DFT results

Crystal & Space group & System & Theory & Remark & Result & measured \\
\hline
CsCl-type CuZr & - & under uniaxial strain of -1% in the [110] direction & PET-OMat-S (machine-learned potential) & - & energy relative to the unstrained cell 0.340 meV/atom; uniaxial stress, positive in tension -0.645 GPa & - \\
Fe$_{2}$CoNi & P4/mmm & - & DFT (LDA) & - & volume 10 Å³/atom & - \\
ZnSiO$_{3}$ & Ibam & initial symmetry C2/c & DFT (r2SCAN) & doubtful: it includes the strain energy of another functional's geometry & energy of formation -2.5 eV/atom & ZnSiO3 (phase not stated): formation enthalpy = -1262 kJ/mol \\
KFeSSe & Cc & +3.6% (001) biaxial strain, out-of-plane dimension fixed & MACE-MPA-0 (machine-learned potential) & not the ground state & energy relative to the unstrained cell 6.662 meV/atom; mean in-plane stress, positive in tension 0.959 GPa & - \\
PbSnO3 & Pm-3m & on the lattice of PbTiO3 & hybrid DFT (HSE06) & - & calculated smallest direct gap 4.141 eV & unstrained PbSnO3 (Fd-3m): band gap = 2.8 eV (powder, UV-vis diffuse reflectance) \\
In$_{2}$NAs & P$\bar{4}$m2 & in the In$_{2}$NP lattice & DFT (PBEsol) & - & shear modulus (Hill average) 22.37 GPa; Young's modulus (Hill average) 62.71 GPa; elastic constant C11 142.1 GPa; elastic constant C12 87.31 GPa; elastic constant C13 94.35 GPa; elastic constant C33 121.7 GPa & - \\
rutile-type VF$_{2}$ & - & - & DFT (LDA) & - & net moment 1.0 μB/atom & - \\
PbSi$_{2}$C$_{3}$ & Imm2 & uniaxially strained by +2.4% along [010], zero transverse strain & DFT (PBE) & - & lowest optical phonon at the zone centre (negative if imaginary) 153.8 cm⁻¹ & - \\